| compound | space group | case | lab value | method | result |
|---|---|---|---|---|---|
| V2CGe | P63/mmc | on the lattice of Cr2CGe | - | rVV10 | density of states within about 0.2 eV of the Fermi level 0.618 states/eV per atom |
| Al₂NP | #156 | with the lattice vectors of Ga₂NP | - | MACE-MPA-0 (machine-learned potential) | lowest optical phonon at the zone centre (negative if imaginary) 162.9 cm⁻¹ |
| Li₃PSeS₃ | #39 | - | - | PBE | hole mass (harmonic mean over directions) 1.255 m_e; energy relative to the Cm order 0.873 meV/atom |
| 3C-GaP | - | - | shear modulus 55.3 GPa (isotropic average of measured elastic constants), Young's modulus 142 GPa, C11 142 GPa (cubic, single crystal, 298 K), C12 62 GPa (zincblende, 300 K), C44 70.33 GPa (single crystal, 300 K) | PBE | shear modulus (Hill average) 51.21 GPa; Young's modulus (Hill average) 125.6 GPa; elastic constant C11 125.1 GPa; elastic constant C12 52.38 GPa; elastic constant C44 64.43 GPa |
| KI | P63/mmc | at 3 GPa | KI (Fm-3m) at ambient pressure: volume 43.78 Å³/atom (diffraction) | PBE+D3(BJ) | volume 36.7 Å³ per atom |
| PbCdTe2 | Cm | - | - | PBEsol | mean distance from the Te site to its first shell of neighbours 2.933 Å |
| Sn₂CGe | #160 | - | - | LDA | density of states within about 0.2 eV of the Fermi level 0.185 states/eV per atom |
| ordered Ta₀.₅Nb₀.₅P | #156 | - | - | PET-MAD-S 1.6 (machine-learned potential) | lowest optical phonon at the zone centre (negative if imaginary) -71.53 cm⁻¹ |